Computed values

crystal	space group	system	theory	result	experiment
Ga3Sb2P	Cc, monoclinic	-	r2SCAN+rVV10	net spin moment 0.00 μ_B/atom	-
Gd2MoO6	C2/c, monoclinic	-	r²SCAN	enthalpy of formation -3.15 eV/atom	-
GdIn3Ga8F36	P-3m1, trigonal	-	PBE0	density 4.00 g/cm3; E_hull (compound itself excluded from the hull) 20 meV atom⁻¹	-
LaOS	Cmce, orthorhombic	-	r²SCAN	net spin moment 0.00 μ_B/atom	-
chalcopyrite copper aluminum disulfide	I-42d, tetragonal	-	DD-r2SCANH with spin-orbit coupling	Eg^dir − Eg (DD-r2SCANH) 0.00 eV	-
Zr2SnO6	P42/mnm	Sc on Zr's site	the study of a defect (r2SCAN, against HSE06's band edges, with one trapped carrier's self-interaction removed)	mid-gap defect formation energy in the most favourable chemical-potential limit 0.12 eV	-
MgBeTe2	P41212, tetragonal	-	HSE06	calculated VBM–CBM gap 3.04 eV	-
BaSr2Mg2Cu2P4	P-3m1, trigonal	-	HSE06	calculated direct gap Eg^dir 1.53 eV; calculated electronic band gap Eg with SOC included 0.68 eV; density 4.09 g/cm3; E_hull (compound itself excluded from the hull) 12 meV atom⁻¹	-
Sc4CO3	Pm-3m	-	r²SCAN	enthalpy of formation -2.69 eV/atom	-
SrNiIrGaGe(100)	P4/nmm, tetragonal	-	r²SCAN	non-dissociative CH4 adsorption energy with the r2SCAN functional -0.18 eV	-
Pb11In6SnTe12I6	Cm, monoclinic	-	HSE06	calculated VBM–CBM gap 0.43 eV	-
BeI2 (beryllium iodide)	Ibam, orthorhombic	-	HSE06+D3	cell volume per atom 32.0 Å³/atom	volume 34.29 Å³/atom (diffraction)
LaNi4Si	Cmmm, orthorhombic	-	PBEsol	G 59 GPa; Young modulus 158 GPa	-
MoRe3C2	P-6m2, hexagonal	rich: C	r²SCAN	surface energy of the easiest face's energetically favored termination at the upper limit of the C chemical potential 3.30 J/m2; work function Φ for the most stable facet and termination at the C-rich limit 4.68 eV	-
Y23Al8RhO48	P1	-	r²SCAN	density 5.01 g/cm3; E_hull (compound itself excluded from the hull) 35 meV atom⁻¹; cohesive energy of the solid 6.95 eV/atom	-
MnTa2O6 (manganese tantalate)	P42/mnm, tetragonal	-	HSE06	enthalpy of formation -2.77 eV/atom	-